DFT results

Formula  Symmetry  System  Theory  Remark  Computed band gap [eV]  lab value
LiH  Fm-3m  on the r2SCAN structure  G₀W₀@PBE  -  5.01  -
BaLa2In2S7  Pbam  -  PBE0  -  2.95  -
delta-NaAsSe2  -  -  B3LYP  -  2.26  NaAsSe2 (Pc): band gap = 1.75 eV (powder, optical absorption edge)
AgInTe2  I-42d  -  GGA-PBE  -  0.05  band gap = 0.95 eV (photoconductivity)
zircon-type thulium phosphate  -  -  revPBE  4f levels left out  5.91  -
lead hexaferrite  P6_3/mmc  -  PBE0  -  3.58  band gap = 2.3 eV (n-type electrode)
kesterite CZTS  -  r²SCAN-relaxed geometry  GLLB-SC  -  1.20  -
Ag2VI3O11  Pbca  -  r²SCAN+rVV10, corrected for spin-orbit coupling  -  0.92  -
2H-tin disulfide  P-3m1  cell and ions relaxed in r2SCAN+rVV10  DD-RSH-CAM with spin-orbit coupling  -  2.69  band gap = 2.1 eV (n-type)
sodium triborate  P2_1/c  -  revPBE+D3  -  5.61  -
orthorhombic CuFe2S3  -  -  PBE0  -  2.61  -
neodymium(III) telluride  Pnma  cell and ions relaxed in r2SCAN+rVV10  LC-ωPBE  4f levels left out  4.31  Nd2Te3 (Th3P4 type, I-43d): band gap = 0.6 eV